DFT results

Formula; Space group; Method; Remark; Volume [Å³/atom]; experimental value
monoclinic magnesium metasilicate; C2/m; GGA-PBEsol; -; 10.0; MgSiO3 (Pbca): volume = 10.43 Å³/atom (diffraction)
NaCl-type gallium(III) arsenide; -; SCAN; -; 18.8; GaAs (F-43m): volume = 22.59 Å³/atom (diffraction)
Pd2SeO; Fmmm; MACE-MPA-0 (machine-learned potential); -; 16.8; -
monoclinic Al₃Ga₂InP₆; Cm; GGA-PBEsol; -; 21.1; -
scandium orthoaluminate perovskite; -; rigid-ion Morse (force field); -; 9.5; volume = 9.30 Å³/atom (283 K, diffraction)
B1 zinc(II) oxide; -; PBE+D4; -; 10.0; ZnO (P63mc): volume = 11.90 Å³/atom (298 K, diffraction)
monoclinic Sn₂HfS₆; C2/m; PET-OMat-S+D3(BJ) (machine-learned potential); -; 22.3; -
monoclinic Sc₂YN₃; C2/m; GGA-PBE; -; 12.6; -
CuPt-ordered GaAlAs2; R3m; PET-OMAD-S (machine-learned potential); -; 22.8; -
orthorhombic PdTiSi₂; Pmn2₁; GGA-PBE; -; 14.6; -
Si3GeAs4O2; P1; MACE-MPA-0 (machine-learned potential); -; 21.5; -
tetragonal ScSiGeNbO₈; I4̄m2; MACE-MPA-0+D3(BJ) (machine-learned potential); -; 11.1; -
tetragonal Al₂Ga₄InScN₈; I4̄m2; MACE-MPA-0 (machine-learned potential); -; 12.2; -
orthorhombic PAsO₄; Pnma; LDA; doubtful: it relaxed to a cell whose proportions differ from the given one's by over 8%; 11.5; volume = 12.71 Å³/atom (diffraction)
tetragonal HgPdRbCsI₆; I4̄m2; PET-OMat-S (machine-learned potential); -; 44.1; -
trigonal ZnCdO₂; P3m1; GGA-PBE; -; 14.6; -
RuCoSi2; P21; MACE-MPA-0 (machine-learned potential); -; 12.1; -
InGa3As4; P3m1; GFN1-xTB (tight binding); -; 24.4; -
orthorhombic Zn₃MgO₄; Amm2; PET-OMat-S (machine-learned potential); -; 12.9; -
HgZnSSe; R3m; MACE-MPA-0 (machine-learned potential); -; 25.3; -
Sb4SSeTe4; C2/m; PBE+D3(BJ); -; 29.2; -
rhombohedral HgSnS₂; R3m; LDA; -; 24.4; -
InAl5As6; P3m1; PET-MAD-S 1.6+D3(BJ) (machine-learned potential); -; 23.5; -
monoclinic MoW₂C₃; Cm; SevenNet-l3i5 (machine-learned potential); -; 10.6; -
monoclinic ZrHf₂S₃Se₃; Cm; PBE+D3(BJ); -; 23.0; -
monoclinic FeMnGe₂; P2₁; GGA-PBE; -; 13.1; -
PbFCl-type zirconium oxide sulfide; -; SevenNet-0+D3(BJ) (machine-learned potential); -; 13.7; ZrOS (P213): volume = 15.40 Å³/atom (diffraction)
rhombohedral Al₃TiO₆; R3; SevenNet-0 (machine-learned potential); -; 9.3; -
Rb2PtCl4; P4/mmm; PET-MAD-S 1.6 (machine-learned potential); -; 32.1; -
cubic Ni₆FePt; Fm3̄m; EAM (force field); -; 11.1; -
hexagonal germanium oxide; -; GGA-PBE; -; 14.4; volume = 13.53 Å³/atom (diffraction)
Cd2ZnSeTe2; Imm2; r²SCAN; -; 30.8; -